formula  space group  theory  average volume per atom [Å3/atom]  lab value
KCuBeSiSe4  Ama2  r2SCAN+rVV10  23.7  -
AuTh2ON  I-4m2, no. 119  DFT (r2SCAN)  20.2  -
SbAsI4Br2  P1  r2SCAN+rVV10  38.0  -
YSbSiO6  P312  hybrid DFT (HSE06)  11.5  -
In3Se4 (indium selenide)  P-3m1, no. 164  r2SCAN+rVV10  28.9  -
Sr2ZnTeO6  C2/m, no. 12  DFT (r2SCAN)  12.6  -
Ta2BSe2  P63/mmc  r2SCAN+D4  18.7  -
CuTh2Te6 (copper thorium telluride)  Pm, no. 6  r2SCAN+rVV10  31.8  -
Rh-Bi compound RhBi3  Pnma, no. 62  r2SCAN+D4  27.1  -
LiPdSi (lithium palladium silicide)  Cmcm, no. 63  DFT-PBE  13.8  -
PrO(NO3)  Pcca, no. 54  r2SCAN+rVV10  12.4  -
CaSnP2Se6  Pc, no. 7  DFT (r2SCAN)  26.1  -
SrO  P63/mmc  optB86b-vdW  17.1  SrO (Fm-3m): volume = 14.99 Å³/atom (diffraction)
Li2(NH2)Br  Pm, no. 6  HSE06+D3  11.9  -
In-Sn compound In5Sn2  R-3m, no. 166  r2SCAN+rVV10  26.1  -
CsPa2S6 (cesium protactinium sulfide)  Immm, no. 71  r2SCAN+rVV10  25.4  -
Cd2PI  Pna21, no. 33  DFT (r2SCAN)  32.3  -
SrIrH7  P21/m  r2SCAN+rVV10  9.5  -
SrSnSeS  Pmm2, no. 25  r2SCAN+rVV10  28.1  -
RhSe  P63/mmc  DFT (r2SCAN)  16.9  volume = 15.95 Å³/atom (diffraction)
CaY2Co2  P-6m2  DFT (r2SCAN)  27.1  -
CsCl-type LuPd  Pm-3m, no. 221  DFT (r2SCAN)  20.1  volume = 19.91 Å³/atom (diffraction)
Pt2ZrSe6 (platinum zirconium selenide)  P-31m, no. 162  r2SCAN+rVV10  24.1  -
Na3Li4Zn3Cl13 (sodium lithium zinc chloride)  P63, no. 173  DFT-PBEsol  23.4  -